Simulation summary

formula & space group & system & experimental value & theory & mean atomic volume [Å³/atom] \\
\hline
CdY2Ag & P4/mmm, no. 123 & +2.4% biaxial strain parallel to (001) & - & WC & 24.3 \\
Al4NP2Bi & Pmm2, no. 25 & - & - & DFT-r2SCAN & 19.5 \\
ScPtSn & P63mc, no. 186 & - & ScPtSn (P-62c): volume 19.13 Å³/atom (diffraction) & PET-MAD-S 1.6 (machine-learned potential) & 20.1 \\
GeHf2C3 & P3m1, no. 156 & - & - & DFT-PBEsol & 14.4 \\
YAlCO & R-3m, no. 166 & - & - & DFT (LDA) & 12.8 \\
CaO2 (calcium peroxide) & Immm, no. 71 & -0.75% biaxial strain parallel to (100) & - & DFT-PBEsol & 12.5 \\
ordered Mg0.5Cd0.5O & R3m, no. 160 & under 4 GPa & - & MACE-MPA-0 (machine-learned potential) & 14.0 \\
Ge4S2SeTe & Cm & at 1 GPa & - & DFT (LDA) & 20.9 \\